First-principles data

Task: estimate the DFT-PBEsol result for NbZrO4 [P-4m2, #115].
Answer: density ρ 6.430 g/cm^3, average nearest-neighbor distance ⟨dNN⟩ 2.058 Å, a-axis lattice constant 3.559 Å, cell length c 5.060 Å and mean Nb-site bond distance (CN = 4) 2.042 Å

Q: What does DFT-r2SCAN give for HfTiPb2O6 [P4/mmm, #123] (remark: doubtful)?
A: The density ρ is 9.310 g/cm^3 and the mean Hf-site bond distance (CN = 6) is 2.045 Å.

Q: What does DFT-PBEsol give for Sn3SSe2 [P-3m1]?
A: The density ρ is 5.942 g/cm^3, the average nearest-neighbor distance ⟨dNN⟩ is 2.928 Å, the a-axis lattice constant is 4.162 Å, the cell length c is 10.17 Å and the mean Sn-site bond distance (CN = 6) is 2.942 Å.

Q: What does DFT-PBEsol give for InAu2Ag [F-43m, #216]?
A: The density ρ is 14.32 g/cm^3, the average nearest-neighbor distance ⟨dNN⟩ is 2.853 Å, the a-axis lattice constant is 6.589 Å and the mean Au-site bond distance (CN = 8) is 2.853 Å.

Task: estimate the DFT-PBE result for VHfO4 [P-4m2, #115].
Answer: density ρ 7.800 g/cm^3, average nearest-neighbor distance ⟨dNN⟩ 1.981 Å, a-axis lattice constant 3.476 Å, cell length c 5.170 Å and mean V-site bond distance (CN = 4) 1.952 Å

Q: What does DFT-PBE give for BeCd3S2Se2 [P3m1, #156]?
A: The density ρ is 4.795 g/cm^3, the average nearest-neighbor distance ⟨dNN⟩ is 2.445 Å, the a-axis lattice constant is 4.084 Å, the cell length c is 13.62 Å and the mean Be-site bond distance (CN = 4) is 2.389 Å.

Task: estimate the DFT-PBEsol result for FeBiLa2O6 [R-3, #148].
Answer: density ρ 7.434 g/cm^3, average nearest-neighbor distance ⟨dNN⟩ 2.124 Å, a-axis lattice constant 5.984 Å, cell length c 13.80 Å and mean Bi-site bond distance (CN = 6) 2.338 Å

Experimentally, TaAlO4 (alumotantite, Pbcn) has a density of 7.47 g/cm³. Experimentally, TaAlO4 (C2/m) has a = 12.135, b = 3.776, c = 6.449 Å (database entry for the structure in Z. Anorg. Allg. Chem. 596, on the paper's own axes).
Task: estimate the DFT-PBE result for TaAlO4 [C2/m, #12] (P-1 atomic arrangement with 65% mixed pairs).
Answer: density ρ 5.873 g/cm^3, average nearest-neighbor distance ⟨dNN⟩ 1.789 Å, a-axis lattice constant 10.69 Å, unit-cell parameter b 8.517 Å, cell length c 7.882 Å and ∠(a, c) of the conventional cell 121.0 degrees